{"compound": "Gd6IrO12", "space_group": "R-3", "method": "r2SCAN", "largest local moment [Bohr magnetons]": 6.83, "magnetization [T]": 0.00, "E(lowest non-FM order) − E(FM) [meV per magnetic atom]": -9}
{"compound": "rhombohedral Y2Fe17", "space_group": "R-3m", "method": "r2SCAN", "largest local moment [Bohr magnetons]": 2.91, "magnetization [T]": 1.92, "magnitude of the spin polarization at the Fermi level [%]": 47, "E(lowest non-FM order) − E(FM) [meV per magnetic atom]": 189, "experimental value": "ordered moment = 2.23 μB (for Fe, 10 K, neutron powder diffraction), saturation moment per atom = 1.79 μB (Th2Zn17 type)"}